DFT results

formula & space group & method & remark & mean atomic volume [Å^3/atom] & measured \\
\hline
IrSi & P2₁/c, #14 & DFT (r2SCAN) & - & 13.8 & IrSi (Pnma): volume 13.99 Å³/atom (diffraction) \\
Fe4GaAl3 & Pmmm & DFT-PBEsol & - & 11.5 & - \\
ordered ZrSe₀.₂₅S₁.₇₅ & R3m, #160 & DFT-PBEsol & - & 22.9 & - \\
Sc₃Pt₂Ga₃ & P-62m, #189 & DFT-PBEsol & - & 17.8 & - \\
BiSb₃SeTe₅ & Imm2, #44 & DFT (r2SCAN) & - & 31.7 & - \\
In₂AlPSbAs & Pm, #6 & DFT (r2SCAN) & - & 27.7 & - \\
K2PdSSe & Cm & MACE-MPA-0+D3(BJ) (machine-learned potential) & - & 24.8 & - \\
K6H4ClF & C2/m & hybrid DFT (HSE06) & - & 23.9 & - \\
Au₂Ag₁₂In₅ & C2/m, #12 & DFT-PBEsol & - & 18.5 & - \\
Sc₄AgCu & P4/mmm, #123 & r2SCAN+D3(BJ) & - & 20.1 & - \\
Co₄CuGa₅ & P4/mmm, #123 & PET-OMat-S (machine-learned potential) & - & 12.3 & - \\
Mo5Pt4 & I4/mmm & DFT (r2SCAN) & - & 15.3 & - \\
ordered Mg₀.₂₅Cd₀.₂₅Hg₀.₅Te & P4mm, #99 & DFT-PBEsol & - & 27.2 & - \\
ordered BaN₃Br₀.₅Cl₀.₅ & Pm, #6 & hybrid DFT (HSE06) & - & 20.3 & - \\
chalcopyrite CuGaTe2 & I-42d & DFT (r2SCAN) & - & 27.3 & - \\
Ti4Mn2Rh4Au2Al3Ga & Fmm2 & hybrid DFT (HSE06) & - & 14.1 & - \\
Ti₃FeCo₂ & P4/mmm, #123 & DFT-PBEsol & - & 12.6 & - \\
Al₅GaPAs₂Sb₃ & Cm, #8 & DFT-PBEsol & - & 25.4 & - \\
ordered Cd₀.₂Hg₀.₈S₀.₄Se₀.₆ & I-4m2, #119 & Stillinger-Weber (force field) & - & 26.8 & - \\
CuAgP₂Se₂ & Pmc2₁, #26 & PET-OMat-S (machine-learned potential) & - & 21.6 & - \\
CsRbPdH₄ & I-4m2, #119 & SCAN & - & 22.8 & - \\
W₅Sn & Cmmm, #65 & DFT-PBEsol & - & 16.3 & - \\
BiAs₂SbSe₂Te₄ & Pm, #6 & r2SCAN+D3(BJ) & - & 29.2 & - \\
MoCu₅ & R32, #155 & hybrid DFT (HSE06) & doubtful & 12.9 & - \\
O3-CoO₂ & - & rVV10 & - & 10.1 & CoO2 (Cm): volume 10.12 Å³/atom (diffraction) \\
GeBiTe₃ & P-31m, #162 & rVV10 & - & 34.9 & - \\
ordered Ti₂PtSi₁.₅Ge₀.₅ & Amm2, #38 & DFT-PBEsol & - & 14.7 & - \\
Sc6Zn2CS & C2/m & hybrid DFT (HSE06) & - & 19.2 & - \\
Ga₃NP₂ & Imm2, #44 & DFT (r2SCAN) & - & 16.9 & - \\
Na₃Sr₃AsPSb & P-6, #174 & DFT (r2SCAN) & - & 27.9 & - \\
RuRh₂Co & R-3m, #166 & MACE-MPA-0 (machine-learned potential) & - & 13.5 & - \\
ordered In₀.₂₅Ga₀.₇₅As₀.₅P₀.₅ & Pmm2, #25 & OFR2 & - & 22.4 & - \\